Simulation summary

PBEsol gives a (010)-oriented monoclinic Hf2SiSn surface in P2_1/m (5.9 Å film) a work function Φ of 4.09 eV.
HSE06@PBE gives rosiaite-type SrSb2O6 a theoretical largest spacing between adjacent energy levels near the Fermi level of 4.377 eV and a theoretical energy gap between occupied and unoccupied states of 4.377 eV. Measurements on SrSb2O6 (P-31m) find a band gap of 5.0 eV (powder, optical).
HSE06@PBE predicts that trigonal AlBN2 in P3m1 has a theoretical electronic band gap of 5.50 eV.
HSE06 gives a (001)-oriented orthorhombic Mg6SiSn2 surface in Immm (21.0 Å film) a theoretical electronic band gap of 0.47 eV.
r2SCAN predicts that Si substituting for P in BaSnP2O8 in C2/m (12.5% Si) has a total spin moment m_s of the cell of 1 Bohr magnetons and a largest local magnetic moment (spin contribution) of 0.545 Bohr magnetons.
PBEsol gives a neutral Bi-on-Hf antisite in HfPdBi in I4mm (27-atom cell) an electronic density of states near the Fermi level (within about 0.4 eV) of 0.563 states/eV per atom.
HSE06 gives a nanosheet of In2Ga4Se3S3 a theoretical electronic band gap of 2.93 eV.
PET-MAD-S 1.6+D3(BJ) (machine-learned potential) predicts that a sheet of Hf3ZrS8 in P2/m (1 layer) has a formation energy per atom of -1.82 eV atom⁻¹.